compound	space group	case	theory	remark	theoretical bandgap energy [eV]	lab value
orthorhombic PdSi	-	-	PBEsol+DMFT	-	0.0	band gap 0 eV (B31, a metal, no gap)
C$_5$H$_3$Cl$_2$HgI$_2$P	C2/c, No. 15	-	rVV10	-	1.5	-
TiNb$_3$Co$_8$Al$_4$	Pm-3m, No. 221	-	PBEsol	-	0.0	-
CaSb	P63/mmc	+4.5% biaxial strain in the (0001) plane	r²SCAN	-	0.0	-
Hf2Zr2Al3	P6/mmm	+2% biaxial strain in the (0001) plane, other dimensions held	PBEsol	-	0.0	-
AuAgCl$_6$	P312, No. 149	-	SCAN+rVV10	-	0.6	-
ScSeS	P-1, No. 2	-	PBEsol	doubtful: the k-mesh, or the interpolation on it, may be too coarse	0.2	-
Cu2Sb-type MnAlGe	-	-2.25% biaxial strain in the (001) plane, other dimensions held	HISS	-	0.0	unstrained MnAlGe (P4/nmm): band gap 0 eV (metallic, no gap)
ScNi2Zn	P4/mmm	-	LDA	-	0.0	-
Ba$_2$MgMoO$_6$	P4/mmm, No. 123	P4/mmm order with 67% unlike pairs	PBEsol	-	0.9	Ba2MgMoO6 (Fm-3m): band gap 2.7 eV (powder, diffuse reflectance)
TaHf$_2$Cr$_4$Mo	Pmmm, No. 47	-	HSE06	-	0.0	-
SiS$_2$	P6$_3$/mmc, No. 194	-	HSE06+D3(BJ)	-	0.5	-